Computed values

r²SCAN predicts that double perovskite Cs2AgInF6 (Fm-3m) has a calculated band-gap energy of 2.76 eV.

DD-r²SCANH predicts that Li3Sc(BO3)2 (P21/c) has a calculated band-gap energy of 8.85 eV.

r²SCAN gives AgBiTe2 (silver bismuth telluride) (No. 227) a calculated band-gap energy of 0.18 eV. Experiment gives AgBiTe2 (rocksalt (B1), Fm-3m) a band gap of 0.3 eV.

r²SCAN predicts that Lu2TiO5 (lutetium titanium oxide) (No. 12) has a calculated band-gap energy of 3.05 eV.

HSE06 predicts that Rb2NiH6 (rubidium nickel hydride) (No. 225) has a calculated band-gap energy of 4.61 eV.

HSE06 gives CoCl2 (cobalt chloride) (No. 58) a calculated band-gap energy of 3.81 eV. Experiment gives CoCl2 (R-3m) an optical gap of 3.35 eV (single crystal, charge-transfer absorption edge).

HSE06 predicts that TlLaTe2 (thallium lanthanum telluride) (No. 225) has a calculated band-gap energy of 1.04 eV.

r²SCAN+rVV10 gives CsBiTe4 (cesium bismuth telluride) (No. 125) a calculated band-gap energy of 0.00 eV.